Calculated properties

AgPt7O16 (P-1)
functional: DFT-r2SCAN
remark: the magnetic order is undecided
magnetization M: 0.04 μB per atom

MnNa₂TeO₆ (No. 146)
functional: r2SCAN+U
remark: the magnetic order is undecided
largest local moment: 2.64 Bohr magnetons
μ_0M_s: 0.29 T
min(E_non-FM) − EFM: 0.0 meV per magnetic atom

Ca3AsN (Pnma)
functional: DFT-r2SCAN
calculated minimum direct band gap: 1.26 eV

Yb₈Si₁₁ (011) (No. 44)
functional: r2SCAN+rVV10
γ_surf: 1.31 J m⁻²

ScAgP₂S₆ (0001) (No. 163)
functional: r2SCAN+rVV10
EA (semi-local DFT): 4.13 eV
ionisation potential from a semi-local functional: 6.27 eV

Nb₃B₂ (201) (No. 127)
functional: DFT-PBE
work function φ: 4.20 eV
measured: Nb3B2 (P4/mbm): work function = 3.35 eV (extrapolated to 0 K from linear high-temperature dependence)

Si–NH–Si(O) dimer capped with H₂N– on the left and –H on the right
functional: Quantum ESPRESSO (PBE, equivalent core)
N 1s core-level shift: -0.01 eV
shift in 2p binding energy of the Si atom on the left: 1.24 eV
2p core-level shift (CLS) of the right-hand silicon atom: 1.40 eV

monoclinic SiAs (No. 12)
functional: HSE06+D3
calculated bandgap energy: 1.17 eV
measured: band gap = 1.45 eV (powder, diffuse reflectance)

H in Pd with 8 ppm vacancies at 135 °C and +1.2 GPa
functional: our DFT code (LDA)
remark: positive pressure is hydrostatic tension
migration barrier: 0.313 eV
E_bind (trap): 0.197 eV
log10 of the effective Sieverts' constant in mol m⁻³ Pa^−0.5: 5.19
log10 of the permeability P in mol m^-1 s^-1 Pa^-0.5: -5.142

BeNa₂F₄ (No. 70)
functional: DFT-r2SCAN
formation energy per atom: -3.25 eV atom⁻¹

WS2, doped with 10^17.1 cm⁻³ Ta, grown at 600 °C with anion share 0.3
functional: our DFT code (r2SCAN)
log10 hole carrier concentration (cm-3): 16.87
supersaturation (μ − μ_sat): -1.18 eV

YCBr (No. 12)
functional: vdW-DF-cx
calculated density: 4.73 g/cm³
total DOS at the Fermi energy: 0.27 per eV per atom

WScO₄F (No. 15)
functional: DFT-r2SCAN
calculated density: 4.63 g/cm³
cohesive energy per atom: 6.50 eV atom⁻¹

NaLiB2C2 (P-3m1)
functional: DFT-r2SCAN
calculated bandgap energy: 1.30 eV

OsBaO₅ (No. 75)
functional: DFT-HSE06
calculated bandgap energy: 2.34 eV

ScNaSe₂ (No. 166), interstitial H atom (Hᵢ)
functional: the study of a defect (r2SCAN+rVV10, against HSE06's band edges)
formation energy of the defect with the Fermi level at mid-gap, under growth conditions that favour it: 2.01 eV

GaPbBaF₇ (No. 2)
functional: DFT-r2SCAN
magnetization M: 0.00 μB per atom

TaMoAs2S4 (P2/m), (001) surface
functional: DFT-r2SCAN
work function φ: 6.15 eV

HfO2: monoclinic HfO2 with 1 Al and 1 N added, and 1 Hf and 2 O removed, in charge state −2, structure 3550cd
functional: DFT-r2SCAN
energy relative to the initial configuration: -0.13 eV

Pt₃Er₅ (No. 193), compare: mixture
functional: LDA against the same mixture
LDA decomposition energy (compound minus competing-phase mixture): 20 meV per atom

Rh₂YLa₂ (No. 148)
functional: r2SCAN+rVV10
formation energy per atom: -0.69 eV atom⁻¹

BAs, doped with 10^19.7 cm⁻³ Be, grown at 725 °C with anion share 0.6
functional: our DFT code (r2SCAN)
log10 hole carrier concentration (cm-3): 19.70
acceptor depth: 0.0464 eV
supersaturation (μ − μ_sat): 0.257 eV

BaSi₂ (101̄1) (No. 191)
functional: DFT-PBE
γ_surf: 0.39 J m⁻²

rock-salt CeP (100)
functional: r2SCAN+rVV10
work function φ: 3.20 eV

ZrH₂P₂O₆ (No. 147)
functional: DD-r2SCANH with spin-orbit coupling
DD-r2SCANH minimum direct gap minus fundamental gap: 0.00 eV

Cu₄NaS₄ (No. 164)
functional: DFT-PBE
magnetization M: 0.00 μB per atom

CeN₂H₂ (No. 2), no spin
functional: r2SCAN+rVV10
formation energy per atom: -0.92 eV atom⁻¹

W₂Ta₇La (No. 129)
functional: DFT-r2SCAN
cell volume per atom: 19.2 A^3/atom

SnAuMgLi (No. 216)
functional: DFT-r2SCAN
calculated density: 7.92 g/cm³
signed distance to the hull of all other phases (positive above): 71 meV per atom
cohesive energy per atom: 2.91 eV atom⁻¹
total DOS at the Fermi energy: 0.13 per eV per atom

Sm₄Ba₃O₉ (No. 146)
functional: DFT-r2SCAN
remark: 4f moments left out
magnetization M: 0.00 μB per atom

Hf₆CCl₁₂ (No. 148)
functional: DFT-HSE06
calculated minimum direct band gap: 1.15 eV

AgSrSF (No. 129)
functional: DFT-r2SCAN
formation energy per atom: -2.27 eV atom⁻¹